{"formula": "monoclinic gallium(III) oxide", "case": "defect pair of substitutional Fe on the Ga site and substitutional F on the O site, lowest-energy structure taken separately for each charge", "xc": "r2SCAN", "remark": "the supercell may bias an open shell's anisotropy; not checked against measurements", "dE_f/dε for biaxial strain in the (001) plane, tension positive, q = 0 [meV/%]": -94, "slope of defect formation energy vs. axial tensile strain, uniaxial stress in the [100] direction, q = 0 [meV/%]": -7}
{"formula": "N₂H₄* → NH₂NH* + H* on Ru(0001) with 1.3 1,5-cyclooctadiene molecules per nm² preadsorbed", "case": "1.59 nm² cell, cod: 1,5-cyclooctadiene", "xc": "RPBE//rev-vdW-DF2", "remark": "the clean surface's cell may differ in width", "difference in gas-referenced transition-state energy between the covered and clean surfaces (covered − clean) [eV]": 0.34}
{"formula": "Ni3Sn4", "sg": "C2/m", "case": "Ni3Sn4-type structure, axes b < c < a, β = 105°", "xc": "RPBE", "length of lattice vector a [angstrom]": 12.414, "lattice parameter b [angstrom]": 4.141, "cell parameter along the c axis [angstrom]": 5.320, "lattice parameter β [deg]": 105.04, "measured": "a = 12.214, b = 4.06, c = 5.219 Å (diffraction, on the paper's own axes)"}
{"formula": "Ge(C₂H₂O₃)(OH)₃⁻ (aq)", "case": "trigonal bipyramidal, singlet, ligand bound by 1 alcohol O and 1 carboxyl O; ligand, in any protonation state: glycolate", "xc": "B3LYP-D4/C-PCM with no outer waters", "bond length from Ge to the ligand's alcohol O [angstrom]": 1.825, "length of the bond between Ge and the carboxyl O of the ligand [angstrom]": 2.031, "min. bond length (Ge-OH) [angstrom]": 1.803, "d_max(Ge–OH) [angstrom]": 1.838}
{"formula": "bare tetragonal SrTiO3(001), SrO-ended", "case": "etch step SOCl2(g) → Cl (on 4 Sr) + SOCl (on 1 O and 3 Sr), with the surface's Ti-O, Sr-O, Sr-O and Sr-O parted (SOCl2 breaking its S-Cl bond), 1.21 nm² cell", "xc": "rev-vdW-DF2//r2SCAN+rVV10", "remark": "not checked against measurements; a higher saddle may lie on the way; a lower path may exist; the path starts from an adduct; the saddle covers only a later part of the step; the saddle covers only part of the step; the saddle may be that of another motion", "activation energy of the reverse reaction [eV]": 0.98}
{"formula": "wurtzite aluminum nitride", "sg": "P6₃mc, no. 186", "case": "substitutional Pt on the Al site, charge +2, spin 1/2, about Cs symmetry, nucleus: Al with 4 N at 1.86 to 1.90 Å, 3.23 Å from the atom with the most spin, mean of 2 alike", "xc": "DD-PBE0 on HSE06 geometries", "²⁷Al quadrupolar coupling constant [MHz]": 5.85, "Voronoi spin population of the atom [electrons]": 0.011}
{"formula": "monoclinic hafnia", "case": "defect pair of substitutional Ta on the Hf site and substitutional Si on the Hf site, q = 0, point group C1", "xc": "HSE06 at r2SCAN's lattice", "average Si–O bond length over 3 bonds to the defect Si [angstrom]": 1.674}
{"formula": "quartz (silica)", "sg": "P3₂21, no. 154", "case": "defect pair of a Si vacancy and substitutional Zr on the Si site, total magnetic moment 1 μB for q = +1 and 0 μB for q = 0", "xc": "HISS", "ΔQ in the one-dimensional configuration coordinate diagram (+1/0) [amu^½ Å]": 4.50, "ΔR_max between charge states +1 and 0 [angstrom]": 0.29}
{"formula": "SiN(CH3)2 adsorbed on Ru/Si-terminated CsCl-type RuSi(110) precovered with 14.4 Si per nm²", "case": "0.97 nm² cell", "xc": "rev-vdW-DF2", "remark": "this method missed its lab check on clean surfaces; the surface itself rearranges", "E_f (vs. CH₄(g), NH₃(g), SiH₄(g), H₂(g)) [eV]": 1.11, "adsorption energy penalty vs. the clean surface (positive = weaker binding) [eV]": 0.77}
{"formula": "the gas-phase dissociative electron attachment e⁻ + V(O)Et3 → V(O)Et2 + C2H5⁻", "xc": "PBE0-D3(BJ)//ωB97X-D3(BJ)", "remark": "not checked against measurements", "thermochemical onset at 0 K [eV]": 2.32}
{"formula": "Ge on Hf's site near the interface of amorphous HfO2 on amorphous InGaZn4O7", "case": "1.1 Å into the amorphous HfO2 from interface 1, at a site bonded to 5 O", "xc": "HISS", "remark": "one site in one model; shallow levels aren't counted; includes a wider rearrangement of the stack", "equilibrium trap charge state with E_F at E_v of a-InGaZn₄O₇ [e]": 2, "defect charge state with the Fermi level at the conduction band edge of amorphous InGaZn₄O₇ [e]": 0.00}
{"formula": "Pd3 adsorbed on clean wurtzite ZnO(101̄0)", "case": "putative global minimum, unreacted with the surface", "xc": "r2SCAN+rVV10", "remark": "this method missed its lab check; this method wrongly makes the bulk metal magnetic", "formation energy per atom relative to the bulk metal [eV]": 1.55}
{"formula": "Ni(iPr-DAD)2/Al(C₂H₅)₃ thermal ALD of NiAl on Al-terminated NiAl(100)", "case": "doses: 10 Pa for 2 s then 100 Pa for 10 s, with 5 s purges, iPr-dad: 1,4-diisopropyl-1,4-diazabutadiene", "xc": "a mean-field microkinetic model on rev-vdW-DF2 (worse than guessing on published processes)", "remark": "this model missed its lab check; the model has no sink for the precursor's carbon, so any that stays limits growth; no growth of NiAl, with solid C favoured; that may be false, as this functional puts deposition too far uphill; the co-reactant alone keeps depositing its own metal", "net GPC (Al, 100 °C) [atoms/nm²]": 0.019, "net GPC (Ni, 100 °C) [atoms/nm²]": 0.019}
{"formula": "calcium fluoride", "sg": "Fm3̄m, no. 225", "case": "substitutional Na on the Ca site, total magnetic moment 1 μB for q = 0 and 0 μB for q = -1", "xc": "DD-r2SCAN", "(0/-1) acceptor level above the valence band [eV]": 3.23, "(0/-1) acceptor level below the conduction band [eV]": 9.53}
{"formula": "rearranged form of amorphous Si3N4 with F and NH", "case": "one impact of a neutral 15 eV Ar atom, incident along the normal, aimed at a point 0.1 Å from the middle of the widest gap between the top atoms, on a line that passes 0.24 Å from H 1.7 Å below the top and 0.37 Å from N 2.5 Å below the top, slab at 0 K, at the moment of the greatest force on the projectile", "xc": "r2SCAN+rVV10 on r2SCAN geometries", "remark": "not checked against measurements; one trajectory, not a mean; a learned potential made the glass", "relative potential energy (reference: substrate at rest, projectile far from the surface) [eV]": 5.13}
{"formula": "amorphous indium zinc oxide with an atomic In:Zn ratio of 1:1", "case": "In atom (bonded to 6 O at 2.04 to 2.48 Å), quenched, defect-free, sample ID 7", "xc": "r2SCAN with semicore states", "remark": "such values missed their lab check, which had only other elements; a learned potential made the glass", "nuclear quadrupole interaction constant C_Q(¹¹⁵In) [MHz]": -422}